Calculations on ZnCdS2 (R3m, no. 160) (-1.5% biaxial strain in the (10-10) plane, other dimensions held) with Stillinger-Weber (force field) yield a strain energy E_s of 6.137 meV/atom and a mean in-plane stress σ_∥ (positive = tensile) of -3.077 GPa.

With DFT-PBE, we obtain for MoHfLi2O6 (C2, no. 5) (-1.6% biaxial strain in the (010) plane) a strain energy E_s of 2.840 meV/atom and a mean in-plane stress σ_∥ (positive = tensile) of -2.012 GPa.

With DFT-PBE, we obtain for TaTiN2 (Imm2) a lattice parameter along the a axis of 2.931 Å, a b of 5.601 Å, a c-axis lattice parameter of 5.068 Å, a density ρ of 10.25 g/cm3, a mean nearest-neighbour distance of 2.192 Å and a d_min(Ta–first shell) of 2.191 Å.

Calculations on zinc-blende HgSe with PBE+D3(BJ) yield a lattice parameter along the a axis of 6.173 Å, a density ρ of 7.895 g/cm3, a mean nearest-neighbour distance of 2.673 Å and a shortest distance between mercury and a neighbouring atom of 2.673 Å. Experimentally, it has a = 6.08 Å and a density of 8.21 g/cm³ (cubic, 298 K).

Calculations on Al3GaO6 (R32, no. 155) with MACE-MPA-0+D3(BJ) (machine-learned potential) yield an energy relative to the R3 ordering of 8.308 meV/atom.

With PBE+U, we obtain for Sc2Fe4O9 (P21/c) an enthalpy of formation of -2.31 eV per atom.

Calculations on AlIn2As3 (P3m1, no. 156) with PET-OMAD-S+D3(BJ) (machine-learned potential) yield a Voigt–Reuss–Hill shear modulus of 27.37 GPa, an aggregate Young's modulus Y (VRH) of 71.72 GPa, a C11 of 105.3 GPa, a C12 of 44.93 GPa, a C13 of 37.56 GPa and a C33 of 115.9 GPa.

Calculations on GeHf3O8 (Pmmm, no. 47) with DFT (LDA) (remark: doubtful: it includes the strain energy of another functional's geometry) yield an enthalpy of formation of -3.40 eV per atom.

With r2SCAN0+D4, we obtain for ZnHgSeTe (R3m, no. 160) a calculated minimum direct energy gap of 1.308 eV.

With SCAN, we obtain for purple plague (AuAl2) (Fm-3m) an average volume per atom of 17.8 Å³ per atom. Experimentally, it has a volume of 18.00 Å³/atom (diffraction).

With SevenNet-0 (machine-learned potential), we obtain for ε-FeSi (-2% uniaxial strain along [001]) an average volume per atom of 11.0 Å³ per atom.

Calculations on In4PAs2Sb (Pmm2, no. 25) (+2.4% biaxial strain in the (001) plane) with DFT-PBEsol yield a lattice parameter along the a axis of 4.445 Å, a b of 8.927 Å, a c-axis lattice parameter of 5.954 Å, a density ρ of 5.355 g/cm3, a mean nearest-neighbour distance of 2.636 Å and a d_min(In–first shell) of 2.563 Å.

Calculations on FeS (F-43m, no. 216) with LDA (VWN) yield a calculated E_g of 0.00 eV. Experimentally, FeS (P-62c) has a band gap of 0.1 eV (p-type).

With SCAN, we obtain for SnPdTh (F-43m, no. 216) (on the lattice of ThNiSn) a calculated minimum direct energy gap of 0.617 eV.

With DFT-PBEsol, we obtain for Mo2W5 (I4/mmm, no. 139) (+1.2% biaxial strain in the (001) plane) a mean density of states in a window of roughly ±0.2 eV centred on E_F of 0.519 states/eV per atom, a strain energy E_s of 8.298 meV/atom and a mean in-plane stress σ_∥ (positive = tensile) of 6.874 GPa.

With DFT-PBE, we obtain for Cd2SnCuSe4 (C2/m, no. 12) (at 12 GPa) a mean density of states in a window of roughly ±0.2 eV centred on E_F of 0.289 states/eV per atom.

Calculations on AlSc5Y2N8 (P4/mmm, no. 123) with DFT-PBEsol yield a Voigt–Reuss–Hill shear modulus of 144.9 GPa, an aggregate Young's modulus Y (VRH) of 349.7 GPa, a C11 of 373.4 GPa, a C12 of 95.90 GPa, a C13 of 110.5 GPa and a C33 of 413.4 GPa.

With MACE-MPA-0+D3(BJ) (machine-learned potential), we obtain for GaInPAs (Pmm2, no. 25) (+1.5% biaxial strain in the (001) plane) a lowest optical phonon frequency at Γ (imaginary shown as negative) of 70.99 cm^-1.

With SCAN, we obtain for ZrSi5C3Ge3 (P3m1) (remark: doubtful) a mean density of states in a window of roughly ±0.4 eV centred on E_F of 0.335 states/eV per atom.

With DFT-r2SCAN, we obtain for WHfO4 (P2_1, no. 4) (+2.4% uniaxial strain along [100]) a longest W bond length in the first coordination shell of 2.159 Å and an average transverse strain of -0.678 %.

With DFT-PBE, we obtain for CeLaBr6 (P-6, no. 174) a largest local magnetic moment (spin contribution) of 0.993 μ_B.

With rVV10, we obtain for a sheet of InCuP2Se6 (+2% uniaxial strain along a shortest lattice vector) an E_vac − E_VBM of 5.09 eV.

Calculations on a sheet of NbSe2 (-1.2% biaxial strain in its plane) with DFT-PBE yield a work function Φ of 5.52 eV.

Calculations on Ba2TiSnO6 (P4mm) (+1% biaxial strain in the (001) plane) with rigid-ion Morse (force field) (remark: doubtful) yield a strain energy E_s of 2.117 meV/atom and a mean in-plane stress σ_∥ (positive = tensile) of 2.481 GPa.